1. HfPt2Zn in No. 123: LDA (remark: without LO-TO splitting) ω_max(Γ) 204 1/cm
2. phi-AgIn2, under an applied pressure of 0.5 GPa: GGA-PBEsol (remark: without LO-TO splitting) ω_max(Γ) 176 1/cm
3. Y2In in No. 194, uniaxial strain ∥ [1-100]: +1.2%: GGA-PBEsol (remark: without LO-TO splitting) ω_max(Γ) 168 1/cm
4. ordered Si0.125Ge0.875 in No. 115: HSE (remark: without LO-TO splitting) ω_max(Γ) 404 1/cm
5. Sr2RuGa in No. 160, +1.5% (0001) biaxial strain: PET-MAD-S 1.6 (machine-learned potential) (remark: without LO-TO splitting) ω_max(Γ) 214 1/cm
6. MnIn in No. 191, uniaxial [11-20] strain of +2%, laterally clamped: GGA-PBEsol (remark: without LO-TO splitting) ω_max(Γ) 247 1/cm
7. V4WRu in No. 65, -2% (001) biaxial strain: GGA-PBEsol (remark: without LO-TO splitting) ω_max(Γ) 351 1/cm
8. V4Al3 in I4/mmm: GGA-PBEsol (remark: without LO-TO splitting) ω_max(Γ) 382 1/cm
9. CaIrZn in No. 74: PET-OMAD-S (machine-learned potential) (remark: without LO-TO splitting) ω_max(Γ) 251 1/cm
10. Pd4Si in No. 65: PET-MAD-S 1.6 (machine-learned potential) (remark: without LO-TO splitting) ω_max(Γ) 350 1/cm
11. LaPbO2Br in I4mm, +2% biaxial strain in the (001) plane, other dimensions held: GGA-PBEsol (remark: without LO-TO splitting) ω_max(Γ) 405 1/cm
12. bismuth triselenide in No. 11, (100) plane strained biaxially by -4.5%, remaining dimensions unchanged: GGA-PBEsol (remark: without LO-TO splitting) ω_max(Γ) 187 1/cm; vs experiment: unstrained Bi2Se3 (R-3m): highest zone-centre phonon = 174.5 cm⁻¹ (single crystal, Raman scattering)